compound, symmetry, case, measured, method, volume [Å³ per atom]
NiSi₂Ti, P4/nmm, -, -, r2SCAN+SOC, 13.2
Na₃PS₃, R3m, -, -, SevenNet-l3i5 (machine-learned potential), 23.4
AsGePb₃Sb₃Sr₂, Cm, -, -, MACE-MPA-0 (machine-learned potential), 33.1
GeVAsO6, P312, -, -, r²SCAN, 11.0
NTi₂Zn MAX phase, -, -, -, SOGGA, 12.7
rhombohedral boron nitride, -, uniaxially strained by +2% along [11-20], unstrained BN (F-43m): volume 5.91 Å³/atom (diffraction), r2SCAN+rVV10, 8.9
AuO₈RbSSe, P1, -, -, mBEEF, 16.0
stannite CZGSe, I-42m, (001) in-plane biaxial strain of -1%, unstrained Cu2ZnGeSe4 (I-42m): volume 21.73 Å³/atom (diffraction), MACE-MPA-0 (machine-learned potential), 22.4
ordered Mg₀.₇₅Cd₀.₂₅O, Pmmm, -, -, r²SCAN, 10.4
GeMoSi, P4/mmm, -, -, PET-OMat-S (machine-learned potential), 14.4
BFSe, P3m1, -, -, PET-MAD-S 1.6+D3(BJ) (machine-learned potential), 15.8
Cu₂Se₃Si, Cmc2₁, -, -, HSE, 21.1